| Crystal | Space group | System | Theory | Remark | Result | lab value |
|---|---|---|---|---|---|---|
| Ni$_7$ZnGe$_{12}$O$_{32}$ | #8 | - | r2SCAN+U | - | V/N 10.2 A^3/atom | - |
| Ta$_{11}$Li$_{60}$PO$_{60}$ | #12 | - | DFT-r2SCAN | - | V/N 9.6 A^3/atom | - |
| tantalum aluminum boride Ta$_{10}$Al$_6$B | #162 | - | RPBE | −1.93 eV on another face | DFT-RPBE OH adsorption energy -1.192 eV | - |
| Sr2PtTiO6 | I4/m | (100) surface | DFT-r2SCAN | - | ionization energy 5.70 eV | - |
| Li-Rh-Ga compound Li$_3$Rh$_2$Ga$_3$ | #160 | - | DFT-r2SCAN | - | mass density 6.73 g/cm^3; formation energy ΔE$_{cp}$ relative to the most competing phases -2 meV/atom; E$_{coh}$ per atom 3.58 eV per atom; total DOS at the Fermi energy 0.34 per eV per atom | - |
| V-Mo compound V$_2$Mo$_{13}$ | #2 | (221) face | DFT-r2SCAN | - | WF 4.54 eV | - |
| tetragonal lanthanum orthoniobate | - | - | DFT-HSE06 | - | V/N 14.1 A^3/atom | LaNbO4 (C2/c): volume = 13.85 Å³/atom (diffraction) |
| In$_2$Cu$_2$Te$_3$S | #5 | - | DFT-r2SCAN | - | V/N 27.8 A^3/atom | - |
| gadolinium platinum antimonide GdPt$_5$Sb | #148 | (10-17) face | DFT-r2SCAN | - | surface energy per unit area 1.43 J m⁻² | - |
| GaAg$_3$La$_2$Ca$_3$F$_{18}$ | #1 | spin polarisation off | PBE0 | - | computed direct gap E$_g$^dir 5.37 eV; mass density 5.07 g/cm^3 | - |
| Y7Zr8VN16 | P-1 | - | DFT-r2SCAN | - | V/N 12.9 A^3/atom | - |
| calcium chromium carbide CaCr$_4$C$_4$ | #87 | - | DFT-r2SCAN | - | mass density 5.06 g/cm^3; formation energy ΔE$_{cp}$ relative to the most competing phases 11 meV/atom; E$_{coh}$ per atom 5.24 eV per atom; total DOS at the Fermi energy 0.36 per eV per atom | - |
| Fe-Co compound FeCo$_2$ | #123 | V$_{Co}$ (q = 0), in the cobalt-rich limit | DFT-r2SCAN | - | E$_{form}$ 1.65 eV | - |
| rutile germanium(IV) oxide | #136 | - | r2SCANh | - | computed direct gap E$_g$^dir 3.66 eV; mass density 6.30 g/cm^3; formation energy ΔE$_{cp}$ relative to the most competing phases -498 meV/atom | band gap = 4.68 eV (rutile), density = 6.239 g/cm³ (α, tetragonal, 293 K) |
| Rb2U3O8(TeO3)2 | P-1 | - | DFT-r2SCAN | - | computed energy gap 2.25 eV | - |
| neodymium hexaboride (NdB$_6$) | #221 | (211) face | DFT-r2SCAN | - | WF 4.22 eV | NdB6 (Pm-3m): work function = 3.3 eV |